First-principles data

| crystal | space group | system | theory | remark | result | lab value |
|---|---|---|---|---|---|---|
| BaAuIn2Ge | I4mm | Cd_In defect, 1 in every 10 substituted | HSE06 | - | DOS near E_F (about ±0.4 eV) 0.289 states/eV per atom | - |
| V2MoB4 | Immm | Ga_B defect (9-fold site), 1 in every 20 substituted | PBEsol | doubtful: it relaxed to a cell whose proportions differ from the given one's by over 8% | DOS near E_F (about ±0.4 eV) 0.424 states/eV per atom | - |
| KTaO3 | Pm-3m | - | PBEsol | - | mean atomic volume 12.7 A^3/atom | volume = 12.69 Å³/atom (298 K, diffraction) |
| Ba2BiNbO6 | C2/m | - | LDA | doubtful | conduction-band effective mass 0.48 m_0 | - |
| Co3Pt2Cu3 | Pmmm | Li substituting for Cu (next to 6 Co, 2 Cu and 4 Pt), 1 in 12 | PBEsol | - | DOS near E_F (about ±0.4 eV) 1.110 states/eV per atom; spin polarisation of the electronic states near the Fermi level -67.68 %; total magnetization of the cell 24.31 μB; maximum spin magnetic moment on a single atom 1.847 μB | - |
| La2Cu2O5 | C2/m | - | PBEsol | - | ΔH_f -2.18 eV per atom | - |
| Ta3Mo(010) | Immm | 6.9 Å thick film | EAM (force field) | - | surface energy per unit area 2.09 J/m^2 | - |
| K2MgC2O6 | R-3m | neutral C vacancy, 33-atom cell | GAM | - | total magnetization of the cell 4 μB; maximum spin magnetic moment on a single atom 1.235 μB | - |
| Pt4Ni(110) | I4/m | 8.6 Å thick film | LDA | doubtful: it includes the strain energy of another functional's geometry | surface energy per unit area 2.95 J/m^2 | - |
| Sr2Cu3ZnSn4 | C222 | In substituting for Sn (site 1 of 3), 1 in 12 | PET-MAD-S 1.6 (machine-learned potential) | - | substitutional energy 0.00 eV | - |
| Sc2AgGa | Fm-3m | neutral Ga_Ag defect, 32-atom supercell | HSE06 | - | DOS near E_F (about ±0.4 eV) 0.496 states/eV per atom | - |
| LaTaO4 | Cmc21 | Y substituting for Ta, 1 in 4 | GW (G0W0@r2SCAN) | - | theoretical largest energy gap near the Fermi level 5.516 eV; theoretical highest occupied to lowest unoccupied eigenvalue gap 5.516 eV | - |
| YbH2O2Cl(010) | P21/m | 7.0 Å thick film | HSE06 | doubtful; 4f levels left out | theoretical E_g^dir 5.992 eV | - |
| Fe4Co(001) | Fmmm | 9.9 Å thick film | PBEsol | - | theoretical band-gap energy 0.00 eV | - |
| MgCrF6 | P312 | - | PET-OMat-S (machine-learned potential) | - | G_VRH 33.98 GPa; Hill Young's modulus E_H 84.59 GPa; elastic stiffness constant C11 83.66 GPa; elastic stiffness constant C12 34.53 GPa; elastic stiffness constant C13 35.93 GPa; elastic stiffness constant C33 125.4 GPa | - |
| Sc2As(001) | P4/nmm | 7.4 Å thick film | PBEsol | - | WF 2.57 eV | - |
| NiPd2Si4 | C2/m | - | r2SCAN | - | reflectance (589 nm) 53.98 %; n at 589 nm 3.384; optical extinction coefficient at a wavelength of 589 nm 3.193; n at 193 nm 1.608; optical extinction coefficient at a wavelength of 193 nm 2.327 | - |
| Ba2FeCu3Ga10 | Cm | - | HSE06 | - | ΔH_f -0.19 eV per atom | - |
| Ti4Hf2Ir4Co2Al3Ga | Fmm2 | - | PET-OMat-S (machine-learned potential) | doubtful: it relaxed to a cell whose proportions differ from the given one's by over 8% | mean atomic volume 15.2 A^3/atom | - |
| Y6Ga2Al(10-10) | P-62m | 13.5 Å thick film | BEEF-vdW | - | WF 3.01 eV | - |
| Ta2Nb5(110) | I4/mmm | 6.9 Å thick film | HSE06 | - | theoretical band-gap energy 0.00 eV | - |
| LaYSc2O8 | Cm | - | LC-ωPBE | - | onset energy of strong light absorption (abs. coeff. 10/μm) 11.41 eV; reflectance (589 nm) 6.870 %; n at 589 nm 1.710; optical extinction coefficient at a wavelength of 589 nm 0.000; n at 193 nm 1.799; optical extinction coefficient at a wavelength of 193 nm 0.000 | - |
| Hf3MoC3N | Amm2 | - | vdW-DF-cx | - | DOS near E_F (about ±0.4 eV) 0.327 states/eV per atom | - |
| Pd8Zn3P2 | Cmmm | - | r2SCAN | - | DOS near E_F (about ±0.4 eV) 0.255 states/eV per atom | - |